Calculated properties

Q: What does MGGAC give for Hf2CN4 [P-3m1, trigonal] (uniaxial strain ε = +1% along [0001])?
A: The calculated band-gap energy is 3.01 eV.

Q: What does HSE06 give for Mg3NbSbO8 [R3m]?
A: The calculated band-gap energy is 3.82 eV.

Q: What does LDA give for Au5Ta [C2/m, monoclinic] (under an applied pressure of 9 GPa)?
A: The calculated band-gap energy is 0.00 eV.

Q: What does PBEsol give for V2MoN [P4/nmm, tetragonal]?
A: The calculated band-gap energy is 0.00 eV.

Task: estimate the HSE06 result for GeCu2O4 [C2/c, monoclinic] (uniaxial strain ε = +2.4% along [100]).
Answer: calculated band-gap energy 3.21 eV

Task: estimate the DD-RSH-CAM result for ScNaH4 [Cmcm, orthorhombic].
Answer: calculated band-gap energy 3.71 eV

Q: What does PBEsol+D3(BJ) give for InSiS3 [C2/m, monoclinic]?
A: The calculated band-gap energy is 0.87 eV.

Q: What does PBEsol+DMFT give for Rh4YCa [F-43m, cubic]?
A: The calculated band-gap energy is 0.00 eV.

Q: What does HSE06 give for MnRu2Al [R-3m]?
A: The calculated band-gap energy is 0.00 eV.

Task: estimate the WC result for HgPdS2 [P3m1, trigonal] (in the PtHgS2 lattice).
Answer: calculated band-gap energy 0.31 eV

Q: What does PBE0-1/3 give for BeCN2 [I-4m2, tetragonal] (under an applied pressure of 10 GPa)?
A: The calculated band-gap energy is 6.27 eV.

Q: What does HSE06 give for ZnS (zinc sulfide) [P3m1, trigonal]?
A: The calculated band-gap energy is 3.42 eV.
When ZnS (phase not stated) is measured, the band gap is 3.54 eV (298 K).

Task: estimate the HSE06 result for LiK2As [R3m, rhombohedral].
Answer: calculated band-gap energy 0.67 eV

Q: What does HSE06 give for AlCo2Mn [Fm-3m, cubic] ((111)-plane biaxial strain: +2.4%)?
A: The calculated band-gap energy is 0.00 eV.

Task: estimate the HSE06 result for TaNb3AsBi3 [Pmm2, orthorhombic].
Answer: calculated band-gap energy 0.00 eV

Q: What does CAM-B3LYP give for Ge2As2Te5 [P-3m1] (-2.25% uniaxial strain along [11-20]) (remark: doubtful)?
A: The calculated band-gap energy is 2.26 eV.

Task: estimate the HSE06 result for SnSc2S4 [C2/m, monoclinic].
Answer: calculated band-gap energy 0.87 eV

Q: What does r2SCAN give for AlGa3In3As7 [R3m, rhombohedral]?
A: The calculated band-gap energy is 0.28 eV.

Q: What does HSE06 give for PdPt7Si4 [I-42m]?
A: The calculated band-gap energy is 0.00 eV.

Task: estimate the optB88-vdW result for Pt3Fe2Mn [P2/m, monoclinic] (in the MnFe2Ni3 lattice) (remark: doubtful).
Answer: calculated band-gap energy 0.00 eV

Q: What does AM05 give for α-SnS [Pnma]?
A: The calculated band-gap energy is 0.69 eV.
In the lab, it shows a band gap of 1.08 eV (300 K, optical absorption).

Task: estimate the HSE06 result for wurtzite CdS [P63mc] (+0.5% biaxial strain in the (11-20) plane).
Answer: calculated band-gap energy 2.11 eV
Measurements on unstrained CdS (P63mc) find a band gap of 2.58 eV (at 1.3 K).

Q: What does HSE06 give for In5PAs3Sb [R3m]?
A: The calculated band-gap energy is 0.00 eV.

Task: estimate the HSE06 result for W2InCsO8 [P-3m1, trigonal] ((10-10)-plane biaxial strain: -2%).
Answer: calculated band-gap energy 6.30 eV

Task: estimate the B3PW91 result for PdSrO3 [C2/m, monoclinic].
Answer: calculated band-gap energy 3.35 eV

Q: What does LDA give for AgSbSe [C2/m, monoclinic] (in the AgSbTe lattice)?
A: The calculated band-gap energy is 0.00 eV.

Task: estimate the LDA result for ilmenite cadmium metastannate.
Answer: calculated band-gap energy 1.07 eV
In experiments on it, the band gap is 3.07 eV (ilmenite).

Q: What does TASK give for MoNb [C2/m, monoclinic]?
A: The calculated band-gap energy is 0.00 eV.

Task: estimate the HSE06+D3 result for LaFBrI [R3m, rhombohedral].
Answer: calculated band-gap energy 4.08 eV

Task: estimate the BLYP result for MnCuAs [P4/nmm, tetragonal] ((001)-plane biaxial strain: -1%) (remark: not the ground state).
Answer: calculated band-gap energy 0.00 eV

Task: estimate the r2SCAN result for half-Heusler PtHfGe (under an applied pressure of 10 GPa).
Answer: calculated band-gap energy 1.41 eV

Q: What does BEEF-vdW give for ordered Ge0.75Sn0.25S0.75Se0.25 [R3m, rhombohedral]?
A: The calculated band-gap energy is 0.26 eV.